At the PET-OMAD-S+D3(BJ) (machine-learned potential) level, a two-dimensional (2D) nanosheet of Mo3S5Se (Cm, no. 8) (layer number N = 1) shows a ΔEf of -0.9 eV/atom.
According to PBE+D3(BJ), a Mg dopant on a Bi site (MgBi) in a sheet of BiSbSeTe2 (1/4 substitution) (remark: doubtful) has a work function Φ of 4.5 eV.
According to GGA-PBEsol, CaCdZnSb2 (P3m1, no. 156) (remark: doubtful) has a near-Fermi-level density of states (DOS, window half-width ≈ 0.2 eV) of 0.035 states/eV per atom.
At the PBE+D3(BJ) level, P substituting for Te in Ga4TeSe2S (P3m1) (1 in 4) shows a ΔE_sub of 0.6 eV.
At the GGA-PBE level, HfB2 (Cmmm) shows a volume of 10 Å³ per atom. In experiments on HfB2 (P6/mmm), the volume is 9.90 Å³/atom (diffraction).
According to PBE+D3(BJ), a two-dimensional (2D) nanosheet of HfSeTe (P3m1, no. 156) (5L) has a cleavage energy of 0.5 J/m2.
At the revTPSS level, an ordered Sn0.25Si0.75(10-10) slab (P-3m1, no. 164) (H-capped slab of thickness 7.0 Å) (remark: doubtful: it includes the strain energy of another functional's geometry) shows an excess energy per unit surface area vs. the bulk and free H2 molecules of 0.091 J/m2.
According to LDA, ordered Sn0.5Ge0.5 (P-6m2, no. 187) has a volume of 28 Å³ per atom.
According to rev-vdW-DF2, a PtGa4(110) slab (Ccce, no. 68) (slab thickness = 5.0 Å) (remark: doubtful: it includes the strain energy of another functional's geometry) has a surface energy per unit area of 0.7 J/m2.
At the GGA-PBE level, Mg6CdHgF16 (C2/m, no. 12) (remark: doubtful: the cell isn't fully relaxed) shows a volume of 13 Å³ per atom.
At the r²SCAN level, a Hf dopant on a Ti site (HfTi) (next to 6 N) in Ti3CN2 (P-3m1, no. 164) (1/12 substitution) shows a unit-cell parameter a of 3.042 Å, a unit-cell parameter c of 7.441 Å, an average of the 6 shortest interatomic distances from the doping site of 2.166 Å and a relative change in volume per atom of 2.063 %.
At the GGA-PBEsol level, a neutral S vacancy (VS) in ReSTe (I-4m2, no. 119) (supercell of 24 atoms) shows an average outward relaxation of the first-neighbor shell around the defect of -0.024 Å and a greatest distance moved by any host atom of 0.060 Å.